PBEsol run on M'-YTaO₄, uniaxially strained by -1% along [001] finished: atomic volume = 12 Å3/atom; vs lab value: unstrained YTaO4 (P2/c): volume = 12.22 Å³/atom (diffraction)
PBEsol run on Be₃ZnO₃Se [No. 6] finished: Se-site bond length averaged over the 4 nearest neighbours = 2.255 Å
PBE run on B2 TaRu finished: D(E) averaged from about 0.2 eV below to about 0.2 eV above EF = 1.514 states/eV per atom, average electron speed at the Fermi level = 3.306 10⁵ m/s
PBE run on SiSn [No. 160] finished: atomic volume = 28 Å3/atom
HSE06 run on Cu₂GaAlO₄ [No. 164] finished: computed smallest valence-to-conduction band gap at the same k-point = 3.925 eV
PBEsol run on α-LiH2N [I-4], -3% biaxial strain in the (110) plane finished: static dielectric constant = 7
PBE run on Ni4GeSi3 [Pm] finished: atomic volume = 13 Å3/atom
HSE06@PBE run on PtS₂, two-dimensional crystal, biaxially strained in plane by +4.8% finished: computed bandgap energy = 2.1 eV
SevenNet-l3i5+D3(BJ) (machine-learned potential) run on HfCl₄ [No. 13] finished: atomic volume = 27 Å3/atom; vs lab value: volume = 27.35 Å³/atom (diffraction)
PBE run on rock salt KBr, under 2 GPa finished: CBM effective mass = 0.37 m0; vs lab value: KBr (Fm-3m) at ambient pressure: electron mass = 0.7 m_e (polaron mass, low temperature, cyclotron resonance)
PBEsol run on In₃GaBi₄ [No. 25], (100) plane strained biaxially by -2.4% finished: distance from Bi to its farthest first-shell neighbor = 3.825 Å, strain component in the direction normal to (100) = 3.099 %
MACE-MPA-0 (machine-learned potential) run on hexagonal Na3Sb [P63/mmc] finished: minimum optical phonon frequency ω_min at the Γ point (imaginary modes negative) = 45.30 cm^-1
PBEsol run on Y₂GeSiO₇ [No. 12], uniaxially strained by -2% along [100] finished: unit-cell edge length a = 10.46 Å, cell length b = 9.177 Å, c lattice constant = 6.905 Å, ρ_calc = 4.388 g/cc, ⟨dNN⟩ = 1.785 Å, minimum first-shell distance around Ge = 1.733 Å
PBE run on Cs₂AgLaCl₆ [No. 225] finished: atomic volume = 34 Å3/atom
PBE run on CdZn₂Te₃ [No. 20], +2.25% (100) biaxial strain, out-of-plane dimension fixed finished: hole effective mass mh* harmonically averaged over directions = 0.147 m0, E_strained − E_unstrained = 7.738 meV per atom, mean in-plane stress σ∥ (positive = tensile) = 1.792 GPa
PBE run on Na2O [Pn-3m] finished: minimum optical phonon frequency ω_min at the Γ point (imaginary modes negative) = 34.27 cm^-1
PBEsol run on Pt₂CuAl [No. 123] finished: atomic volume = 14 Å3/atom
PET-MAD-S 1.6 (machine-learned potential) run on Ir₂PtPdSi₄ [No. 6] finished: minimum optical phonon frequency ω_min at the Γ point (imaginary modes negative) = 73.69 cm^-1
Stillinger-Weber (force field) run on CdHgZn2S4 [P3m1] finished: isotropic shear modulus μ (Hill approximation) = 33.17 GPa, E_Hill = 87.79 GPa, C11 = 134.2 GPa, C12 = 59.72 GPa, C13 = 56.55 GPa, C33 = 131.9 GPa
PBE run on wurtzite BeSe [P63mc] finished: ρ_calc = 4.188 g/cc, ⟨dNN⟩ = 2.243 Å, unit-cell edge length a = 3.656 Å, c lattice constant = 6.027 Å, Se-site bond length averaged over the 4 nearest neighbours = 2.246 Å; vs lab value: BeSe (sphalerite, F-43m): density = 4.315 g/cm³
PBEsol run on TaCo₂ [No. 227] finished: ρ_calc = 13.57 g/cc, ⟨dNN⟩ = 2.482 Å, unit-cell edge length a = 6.638 Å, Ta-site bond length averaged over the 16 nearest neighbours = 2.783 Å; vs lab value: a = 6.72 Å (MgCu2 type (C15)); TaCo2 (α, MgZn2 type, P63/mmc): density = 12.73 g/cm³ (X-ray density, X-ray diffraction)
GFN1-xTB (tight binding) run on Sn₃Ge₃Si₂ [No. 156], under 3 GPa finished: atomic volume = 26 Å3/atom
r2SCAN run on Ga4AlNP4 [R3m] finished: computed smallest valence-to-conduction band gap at the same k-point = 0.613 eV
SevenNet-0 (machine-learned potential) run on BaMnPSb [I4/mmm] finished: atomic volume = 26 Å3/atom
PBE run on Ga₆Te₃Se₂S, two-dimensional crystal, uniaxial ε = +6% along the shortest lattice translation (remark: doubtful) finished: E_vac − E_CBM = 4.7 eV
PBEsol run on PbIn2O4 [Ama2] finished: ρ_calc = 6.516 g/cc, ⟨dNN⟩ = 2.080 Å, unit-cell edge length a = 8.777 Å, cell length b = 10.15 Å, c lattice constant = 5.728 Å, In-site bond length averaged over the 4 nearest neighbours = 2.060 Å
PBE+D3(BJ) run on In₂AlGaS₆ [No. 146] finished: hole effective mass mh* harmonically averaged over directions = 0.656 m0
HSE06@PBE run on SiGeO₄ [No. 109], uniaxially strained by +2% along [001] finished: computed smallest valence-to-conduction band gap at the same k-point = 4.778 eV
LDA run on hexagonal antiperovskite NaBa₃N, (101̄0) plane strained biaxially by -2% finished: D(E) averaged from about 0.2 eV below to about 0.2 eV above EF = 0.639 states/eV per atom, E_strained − E_unstrained = 2.682 meV per atom, mean in-plane stress σ∥ (positive = tensile) = -0.643 GPa
PBE+U run on La₂FeAlO₆ [No. 123] finished: D(E) averaged from about 0.2 eV below to about 0.2 eV above EF = 0.031 states/eV per atom, spin polarization near the Fermi level = -4.84 %
PET-MAD-S 1.6 (machine-learned potential) run on YInF₆ [No. 123], (110) plane strained biaxially by +0.75% finished: atomic volume = 19 Å3/atom
r2SCAN run on InAl2N3 [Cmc21], -1% biaxial strain in the (001) plane finished: computed smallest valence-to-conduction band gap at the same k-point = 2.887 eV